Calculated properties

- Al$_3$La [#221]: DFT (r2SCAN) cell volume per atom 21.9 Å³/atom
- Tl2SBr6 [Fm-3m]: r2SCAN+rVV10 cell volume per atom 29.1 Å³/atom
- Nd$_6$O$_{10}$ [#12]: DFT (r2SCAN) cell volume per atom 15.3 Å³/atom
- MnCdBi$_2$O$_6$ [#146]: r2SCAN+rVV10 cell volume per atom 13.0 Å³/atom
- K2W3Mo3Te6 [P-6]: r2SCAN+rVV10 cell volume per atom 26.5 Å³/atom
- Cu$_2$LiO$_3$ [#12]: DFT (r2SCAN) cell volume per atom 9.4 Å³/atom
- B2 MgLa [#221]: DFT (PBE) cell volume per atom 31.2 Å³/atom; vs observed: volume 31.17 Å³/atom (diffraction)
- FeSr$_4$O$_5$ [#47]: DFT (r2SCAN) cell volume per atom 15.9 Å³/atom
- Mn$_2$SrO$_8$ [#70]: r2SCAN+U cell volume per atom 15.1 Å³/atom
- MoN2 [P63/mmc]: DFT (PBE) cell volume per atom 9.6 Å³/atom
- InMo3S3 [P63/m]: DFT (r2SCAN) cell volume per atom 20.8 Å³/atom
- CdNa$_2$H$_4$ [#70]: DFT (PBE) cell volume per atom 14.8 Å³/atom